cubic PbZrO3 / PBEsol / K0: 170 GPa [measured: PbZrO3 (Pbam): bulk modulus 102 GPa]
RhNi2Cu2Al5 (space group Cm, No. 8), under +1.5% shear between [001] and [010] / PBEsol / ⟨dNN⟩: 2.420 Å / shortest Rh nearest-neighbour distance: 2.444 Å / longest Rh–neighbour distance in the first coordination sphere: 2.879 Å
double perovskite Ba2CaTeO6 / PBE (remark: without LO-TO splitting) / highest phonon wavenumber at q = 0 (without LO–TO splitting): 703 cm⁻¹ [measured: highest zone-centre phonon 748 cm⁻¹ (powder, Raman)]
SiGe (space group R3m, No. 160), (0001) biaxial strain, ε = +2.4% / r2SCAN+rVV10 / calculated smallest valence-to-conduction band gap at the same k-point: 0.506 eV
Na2Li2OSe (space group R3m, No. 160), at a pressure of 3 GPa / PBEsol / average volume per atom: 15 Å³/atom
InAlP2 (space group R3m, No. 160), (0001) biaxial strain, ε = -1% / r2SCAN / direction-averaged hole mass mh (harmonic mean): 0.340 m_e
rhombohedral perovskite KNbO3 / HSE06@PBE / calculated electronic band gap: 4.3 eV
RbAlF4 (space group Pmmn, No. 59) / HSE06@PBE / calculated smallest valence-to-conduction band gap at the same k-point: 9.605 eV
Ga7Te10 (space group R32, No. 155), at a pressure of 2 GPa / PBEsol / average volume per atom: 29 Å³/atom [measured: Ga7Te10 (R32) at ambient pressure: volume 31.10 Å³/atom (diffraction)]
Pd2GeSi (space group Pmn21, No. 31) / PBEsol / lattice parameter a: 3.434 Å / cell length b: 5.730 Å / c: 6.171 Å / density: 8.576 g/cm^3 / ⟨dNN⟩: 2.466 Å / shortest Si nearest-neighbour distance: 2.425 Å
InI (space group Pm-3m, No. 221) / PBE / density: 5.309 g/cm^3 / ⟨dNN⟩: 3.662 Å / lattice parameter a: 4.228 Å / ⟨dNN⟩ (In site, 8-fold coordination): 3.662 Å [measured: InI (phase not stated): density 5.32 g/cm³ (orthorhombic)]
Pb3Si4C5Ge2 (space group Cm, No. 8) / r2SCAN (remark: doubtful: it includes the strain energy of another functional's geometry) / heat of formation: 0.5 eV atom⁻¹
MoSTe (space group Cm), +3% uniaxial strain along [001] / GW (G0W0@PBEsol) / calculated smallest valence-to-conduction band gap at the same k-point: 1.146 eV
face-centered cubic Au / PBE / K0: 140 GPa [measured: bulk modulus 173.5 GPa (fcc, 298 K)]
V2InC (space group P63/mmc), +3% uniaxial strain along [1-100] / PBEsol / average transverse strain: -0.660 %
HfSiC2 (space group P63mc, No. 186) / PBE / effective mass of electrons: 0.50 m_e
Al2NP (space group P3m1, No. 156), uniaxial strain ∥ [1-100]: +1.2% / PET-OMAD-S (machine-learned potential) (remark: without LO-TO splitting) / highest phonon wavenumber at q = 0 (without LO–TO splitting): 642 cm⁻¹
BaPbHf2O6 (space group Amm2, No. 38) / SevenNet-0 (machine-learned potential) / heat of formation: -3.0 eV atom⁻¹
In6AlP3Sb4 (space group R3m, No. 160), at a pressure of 1.5 GPa / PBEsol / relative volume variation: -2.670 %
PbZnSnSe4 (space group I-4, No. 82), uniaxial strain ∥ [001]: +1% / PET-OMAD-S (machine-learned potential) / strain energy: 0.196 meV/atom / uniaxial stress (+ tensile, − compressive): 0.220 GPa
TaRu (space group P4/mmm), +1.2% uniaxial strain along [100] / PBE / c: 3.404 Å / density: 14.59 g/cm^3 / ⟨dNN⟩: 2.759 Å / shortest Ru nearest-neighbour distance: 2.759 Å / longest Ru–neighbour distance in the first coordination sphere: 3.404 Å / average transverse strain: -0.425 % [measured: unstrained TaRu (L1_0, P4/mmm): density 14.83 g/cm³; unstrained TaRu (P4/mmm): a = 3.053, c = 3.389 Å (diffraction)]
Al2TeSe (space group R3m) / PET-OMAD-S+D3(BJ) (machine-learned potential) / lowest optical phonon frequency at Γ (imaginary shown as negative): 35.66 cm⁻¹
W2CoB2 (space group Immm, No. 71), uniaxial strain ∥ [100]: +1% / r2SCAN / density of states within about 0.2 eV of the Fermi energy: 0.467 states/eV per atom
SiC (space group P-6m2, No. 187) / PBEsol / average volume per atom: 11 Å³/atom [measured: SiC (R3m): volume 10.33 Å³/atom (diffraction)]